{"compound": "SnSi7C4Ge4", "space_group": "P3m1, No. 156", "system": "Ga at the Si position (Ga_Si) (site 4 of 7), 14.3% Ga-doped", "method": "GFN1-xTB (tight binding)", "DOS near EF (about ±0.4 eV) [states/eV per atom]": 0.176}
{"compound": "InBAl2Sb4", "space_group": "Pmm2, No. 25", "method": "TPSS", "DOS near EF (about ±0.4 eV) [states/eV per atom]": 0.053}
{"compound": "Nb2AsP", "space_group": "Imm2, No. 44", "system": "neutral P antisite on the As site (P_As), +2% biaxial strain in the (001) plane ({001} in the parent tetragonal cell), 36-atom supercell", "method": "DFT-PBE", "DOS near EF (about ±0.4 eV) [states/eV per atom]": 0.294}
{"compound": "HfZrNbN3", "space_group": "C2, No. 5", "system": "C at the N position (C_N) (site 1 of 3), 1 out of 15", "method": "DFT-PBE", "DOS near EF (about ±0.4 eV) [states/eV per atom]": 0.359}
{"compound": "Pb2CGe", "space_group": "R3m, No. 160", "method": "DFT-r2SCAN", "DOS near EF (about ±0.4 eV) [states/eV per atom]": 0.245}
{"compound": "Ta3Nb5N8", "space_group": "Pm, No. 6", "method": "DFT (LDA)", "DOS near EF (about ±0.4 eV) [states/eV per atom]": 0.195}
{"compound": "γ-Nb4N3", "method": "DFT-PBE", "DOS near EF (about ±0.4 eV) [states/eV per atom]": 0.392}
{"compound": "MoSiC2", "space_group": "P63mc", "system": "P substituting for C (3-fold site), 25% P", "method": "PW91", "DOS near EF (about ±0.4 eV) [states/eV per atom]": 0.541}
{"compound": "TaRu3", "space_group": "Pm-3m, No. 221", "method": "DFT-r2SCAN", "DOS near EF (about ±0.4 eV) [states/eV per atom]": 1.053}
{"compound": "C16 Zr2Fe", "method": "DFT-r2SCAN", "DOS near EF (about ±0.4 eV) [states/eV per atom]": 0.968}
{"compound": "Cu3Ni5", "space_group": "I4/mmm, No. 139", "method": "WC", "remark": "doubtful", "DOS near EF (about ±0.4 eV) [states/eV per atom]": 1.264, "DOS spin polarization near EF [%]": -39.27}
{"compound": "Ga3PAsSb", "space_group": "P3m1", "system": "neutral Sb-on-As antisite, 24-atom cell", "method": "r2SCAN+rVV10", "DOS near EF (about ±0.4 eV) [states/eV per atom]": 0.027}
{"compound": "CsCl-type IrAl", "system": "neutral Ir antisite on the Al site (Ir_Al), 32-atom host supercell", "method": "DFT-PBEsol", "DOS near EF (about ±0.4 eV) [states/eV per atom]": 0.363}
{"compound": "LiRhB2", "space_group": "P-6m2, No. 187", "method": "DFT-PBEsol", "remark": "doubtful: the average over energy may be far from the value at the Fermi level itself, and can even change the other way", "DOS near EF (about ±0.4 eV) [states/eV per atom]": 0.377}
{"compound": "NbWS3Te", "space_group": "P3m1, No. 156", "system": "neutral Te vacancy (V_Te), +0.8% biaxial epitaxial strain on (0001) (ordered-phase indexing), 24-atom simulation cell", "method": "rev-vdW-DF2", "remark": "doubtful", "DOS near EF (about ±0.4 eV) [states/eV per atom]": 0.454}
{"compound": "AgAu4CuSn6", "space_group": "R3, No. 146", "method": "DFT-r2SCAN", "DOS near EF (about ±0.4 eV) [states/eV per atom]": 0.347}
{"compound": "Fe2AlO4 spinel", "space_group": "Fd-3m, No. 227", "system": "Ge at the Al position (Ge_Al), 1 out of 4", "method": "DFT-PBEsol", "DOS near EF (about ±0.4 eV) [states/eV per atom]": 0.430, "DOS spin polarization near EF [%]": -81.86, "total magnetic moment per cell [Bohr magnetons]": 35, "highest spin magnetic moment among all atomic sites [Bohr magnetons]": 3.760}
{"compound": "Zr2SiGe", "space_group": "P21/m, No. 11", "method": "DFT-PBE", "DOS near EF (about ±0.4 eV) [states/eV per atom]": 0.329}
{"compound": "ZrMo2", "space_group": "I41/amd, No. 141", "system": "neutral Zr vacancy (V_Zr), -0.8% biaxial strain in the (001) plane, 24-atom supercell", "method": "DFT-PBEsol", "DOS near EF (about ±0.4 eV) [states/eV per atom]": 0.858}
{"compound": "ThTiB4", "space_group": "Cmmm, No. 65", "method": "DFT-r2SCAN", "DOS near EF (about ±0.4 eV) [states/eV per atom]": 0.298}
{"compound": "FeAl", "space_group": "Pm-3m", "experiment": "ordered moment 0 μB (for Fe)", "method": "SCAN", "DOS near EF (about ±0.4 eV) [states/eV per atom]": 1.006, "DOS spin polarization near EF [%]": -78.97, "highest spin magnetic moment among all atomic sites [Bohr magnetons]": 0.851}
{"compound": "TaRuN", "space_group": "P4/nmm, No. 129", "system": "neutral Ta vacancy (V_Ta), 24-atom host supercell", "method": "DFT-PBE", "DOS near EF (about ±0.4 eV) [states/eV per atom]": 0.669}
{"compound": "In2PSb", "space_group": "R-3m, No. 166", "system": "Sn at the Sb position (Sn_Sb), 25% Sn-doped", "method": "RPBE", "DOS near EF (about ±0.4 eV) [states/eV per atom]": 0.425}
{"compound": "RuIrBr6", "space_group": "P-31m, No. 162", "system": "neutral interstitial Ir (Ir_i), 24-atom host supercell", "method": "vdW-DF-cx", "remark": "doubtful", "DOS near EF (about ±0.4 eV) [states/eV per atom]": 0.456}